Calculated properties

With PBEsol, we obtain for CuFePd2 in #123 a K0 of 186 GPa.

With EAM (force field), we obtain for Ni5Ti in #216 a K0 of 134 GPa.

Calculations on barium molybdate(VI) (BaMoO4) in #11 with PET-MAD-S 1.6 (machine-learned potential) yield a K0 of 40 GPa. Experimentally, BaMoO4 (scheelite, I41/a) has a bulk modulus of 56 GPa (high-pressure synchrotron powder X-ray diffraction).

Calculations on ordered Cs0.5Na2.5Bi in #156 with PET-MAD-S 1.6+D3(BJ) (machine-learned potential) yield a K0 of 14 GPa.

With PET-OMat-S (machine-learned potential), we obtain for HgS3TeZn3 in #156 a K0 of 54 GPa.

With PBEsol, we obtain for Ca2CoMgRh in #15 a K0 of 62 GPa.

With MACE-MPA-0 (machine-learned potential), we obtain for CFeGaLa2 in #123 a K0 of 74 GPa.

With MACE-MPA-0 (machine-learned potential), we obtain for TiTaNi2Al3Si in Pmm2 a K0 of 158 GPa.

Calculations on Na2Ni2S4Ti in #12 with SevenNet-0 (machine-learned potential) yield a K0 of 48 GPa.

With PET-MAD-S 1.6 (machine-learned potential), we obtain for Al2NP in #8 a K0 of 135 GPa.

With SevenNet-0 (machine-learned potential), we obtain for C3NNb2Ti2 in #166 a K0 of 283 GPa.

Calculations on As2BaLi2 in #139 with r²SCAN yield a K0 of 41 GPa.

With PBEsol, we obtain for CuLa2Si in #160 a K0 of 53 GPa.

With PET-OMat-S (machine-learned potential), we obtain for Ag2Pd3Sn in #10 a K0 of 121 GPa.

Calculations on GeSi5Ta3 in #5 with PBEsol yield a K0 of 192 GPa.

Calculations on Lu2PdCu in Pmc21 with r²SCAN yield a K0 of 91 GPa.